First-principles data

Q: What does GGA-PBEsol give for the (110) LaH3 surface (Fm-3m, no. 225) (film thickness 5.8 Å)?
A: The specific surface energy is 0.97 J m-2.

Q: What does GGA-PBE give for LuTiB2O6 (R-3)?
A: The magnetic moment per atom is 0.10 Bohr magnetons per atom.

Q: What does PBE+D3 give for the (11-20) Ga4P2AsSb surface (R3m, no. 160) (film thickness 6.1 Å)?
A: The CBM depth below vacuum is 4.68 eV.

Task: estimate the HSE result for Ba3ZrTi2O9 (Amm2, no. 38).
Answer: theoretical largest eigenvalue gap in the neighborhood of the Fermi level 4.107 eV and theoretical ε(lowest unoccupied) − ε(highest occupied) 4.107 eV

Task: estimate the optB86b-vdW result for neutral antisite Ti on the Cu sublattice (Ti_Cu) in TiNiCu (I4mm, no. 107) (simulation box of 27 atoms).
Answer: density of states within about 0.4 eV of the Fermi energy 0.775 states/eV per atom

Q: What does PBEsol+D3(BJ) give for the (110) chalcopyrite AgAlTe2 surface (film thickness 13.2 Å)?
A: The theoretical energy band gap is 1.43 eV.
Experiment gives bulk AgAlTe2 (chalcopyrite, I-42d) a band gap of 2.35 eV.

Q: What does HSE06@PBE give for a free-standing 2D crystal of W2MoS4Se2 (Cm, no. 8) (number of layers: 2)?
A: The theoretical minimum direct energy gap is 1.909 eV.

Task: estimate the GGA-PBE result for neutral antisite Pd on the Pt sublattice (Pd_Pt) in L11 PtPd (simulation box of 32 atoms) (remark: doubtful).
Answer: density of states within about 0.4 eV of the Fermi energy 1.543 states/eV per atom

Task: estimate the r²SCAN result for neutral B in an interstitial position (B_i) in LaPt5 (P6/mmm, no. 191) (La-rich environment, 36 atoms per supercell) (remark: doubtful).
Answer: energy of formation 1.53 eV

Task: estimate the AM05 result for neutral antisite Ge on the Se sublattice (Ge_Se) in GeSb2Se2Te2 (R-3m, no. 166) (simulation box of 28 atoms) (remark: doubtful: the cells may differ in a second way, such as a distortion that only some of them made, so their differences needn't come from the stated change).
Answer: density of states within about 0.4 eV of the Fermi energy 0.410 states/eV per atom

Task: estimate the HSE06@PBE result for a free-standing 2D crystal of Si3H (P-3m1, no. 164) (1 layer thick).
Answer: theoretical minimum direct energy gap 2.112 eV

Task: estimate the GGA-PBEsol result for the (10-10) surface of MgPdO2 (R-3m) (3.5 Å film).
Answer: specific surface energy 0.88 J m-2

Q: What does PBE+D3(BJ) give for the (100) theta-Al2O3 surface (C2/m, no. 12) (film thickness 11.5 Å)?
A: The CBM depth below vacuum is 2.62 eV.
Measurements on Al2O3 (amorphous) find an electron affinity of 3 eV.

Task: estimate the revPBE result for MoIr (R-3m, no. 166) (remark: doubtful: it includes the strain energy of another functional's geometry).
Answer: E_form -0.10 eV atom⁻¹

Task: estimate the HSE06@PBE result for neutral antisite Sb on the Ta sublattice (Sb_Ta) in TaRuSb (F-43m, no. 216) (simulation box of 24 atoms).
Answer: theoretical largest eigenvalue gap in the neighborhood of the Fermi level 0.874 eV and theoretical ε(lowest unoccupied) − ε(highest occupied) 0.874 eV

Task: estimate the HSE03 result for the (10-10) WZ AlAs surface (film thickness 3.5 Å).
Answer: theoretical energy band gap 3.00 eV
Experimentally, bulk AlAs (F-43m) has a band gap of 2.16 eV (approximate).

Q: What does MACE-MPA-0 (machine-learned potential) give for YCd4SbS4 (P4/mmm)?
A: The Voigt–Reuss–Hill shear modulus is 19.04 GPa, the Hill-averaged Young's modulus is 50.09 GPa, the c11 is 93.99 GPa, the c12 is 38.61 GPa, the c13 is 19.62 GPa and the c33 is 71.97 GPa.

Q: What does GGA-PBE give for CoNiCu2 (Cm, no. 8)?
A: The cell length a is 8.396 Å, the length of lattice vector b is 2.500 Å, the lattice parameter c is 8.806 Å and the cell angle beta (conventional cell) is 99.31 deg.

Task: estimate the LDA result for a sheet of FeSe.
Answer: cell length a 3.592 Å, mean NN distance 2.260 Å, vertical distance between the top and bottom atoms 2.744 Å and average distance d_avg from Se to the 4 nearest atoms 2.260 Å

Q: What does GGA-PBEsol give for the (001) GeSi3 surface (Cmcm, no. 63) (H-terminated 3.9 Å slab)?
A: The theoretical minimum direct energy gap is 2.052 eV.

Q: What does GFN1-xTB (tight binding) give for Sn7Ge (P-43m)?
A: The polycrystalline transverse sound velocity is 1.720 km s⁻¹ and the Debye characteristic temperature from elastic data is 180.6 K.

Task: estimate the GGA-PBEsol result for a neutral Mg interstitial (Mg_i) in RbMgH3 (Pm-3m, no. 221) (simulation box of 40 atoms).
Answer: largest atomic shift in the host crystal 1.183 Å

Q: What does LDA give for a free-standing 2D crystal of InSbSe3 (R3m, no. 160) (1 layer thick)?
A: The theoretical minimum direct energy gap is 1.219 eV.
Measurements on bulk InSbSe3 (Pnma) find a band gap of 0.92 eV (optical measurement).

Q: What does LDA give for the (010) BaSnS2 surface (P21/c, no. 14) (film thickness 5.9 Å)?
A: The ionization potential (IP) is 4.14 eV.

Task: estimate the LDA result for a neutral Mo vacancy in Mo2GaC MAX phase (P63/mmc) (32-atom cell, from the pure elements) (remark: doubtful: it includes the strain energy of another functional's geometry).
Answer: energy of formation 1.67 eV

Q: What does GGA-PBEsol give for Ge3STe2 (Cm, no. 8)?
A: The hole conductivity effective mass (directional harmonic mean) is 0.070 mₑ, the Voigt–Reuss–Hill shear modulus is 31.58 GPa, the Hill-averaged Young's modulus is 76.98 GPa, the Voigt-Reuss-Hill Poisson ratio ν_VRH is 0.219 and the longitudinal wave speed c_L in a polycrystal is 3.859 km s⁻¹.

Q: What does MACE-MPA-0 (machine-learned potential) give for the (100) Pb2SnSe3 surface (I4/mmm, no. 139) (film thickness 4.3 Å)?
A: The specific surface energy is 0.15 J m-2.

Task: estimate the r²SCAN result for the (11-20) CaCd2P2 surface (P-3m1, no. 164) (film thickness 6.5 Å).
Answer: specific surface energy 0.88 J m-2

Q: What does GGA-PBE give for a (100) film of MoPt (about 9 Å thick ({0001} on the underlying hexagonal axes), with Fe for the outermost Mo)?
A: The density of states within about 0.2 eV of the Fermi energy is 1.028 states/eV per atom, the spin polarisation near the Fermi level is -19.14 % and the maximum local spin moment is 3.015 μB.

Task: estimate the r²SCAN result for hcp Ag (P63/mmc, no. 194) (biaxially strained by -0.75% in the (0001) plane).
Answer: density of states within about 0.4 eV of the Fermi energy 0.273 states/eV per atom

Task: estimate the PBE+D3(BJ) result for a sheet of Al2SeS (R3m) (2 layers) (remark: doubtful).
Answer: CBM depth below vacuum 4.03 eV

Q: What does GGA-PBE give for a neutral Si vacancy (site 3 of 5) in CSi7 (Amm2) (32-atom cell)?
A: The density of states within about 0.4 eV of the Fermi energy is 0.227 states/eV per atom.